Simulation summary

When InB₅N₆ [P-62m, hexagonal] is calculated with HSE06, the calculated min. direct gap is 4.527 eV.
When SnSi₂Ge₃ [P3m1, trigonal] is calculated with SCAN (remark: doubtful: it includes the strain energy of another functional's geometry), the E_form is 0.10 eV/atom.
We ran rev-vdW-DF2 on 1T-molybdenum diselenide and found that its cell length a is 3.284 Å, its c is 6.553 Å, its density is 6.888 g/cm³ and its average nearest-neighbour interatomic distance is 2.556 Å. Experimentally, MoSe2 (P63/mmc) has a density of 6.9 g/cm³.
We ran PBE0@PBE on ordered SnGe₀.₅Si₁.₅N₄ [Pm, monoclinic] ((010) biaxial strain, ε = -1%) and found that its calculated VBM–CBM gap is 4.00 eV.
When β′-AgZn [Pm-3m, cubic] is calculated with r²SCAN, the electronic DOS in a window of about ±0.2 eV centered on the Fermi energy is 0.235 states/eV per atom and the average vF is 14.68 10⁵ m/s.
We ran MACE-MPA-0 (machine-learned potential) on W₆PtAl [Pm-3, cubic] and found that its lowest zone-centre optic mode frequency (negative when imaginary) is 76.95 1/cm.
When hexagonal iron germanide [P6/mmm, hexagonal] is calculated with RPBE, the calculated VBM–CBM gap is 0.00 eV. Experiment gives it a band gap of 0 eV (hexagonal kagome (CoSn type), metallic, no gap).
When Mo2SSe2Te [P3m1] (at 8 GPa) is calculated with PET-OMAD-S+D3(BJ) (machine-learned potential), the mean atomic volume is 17.5 Å3/atom.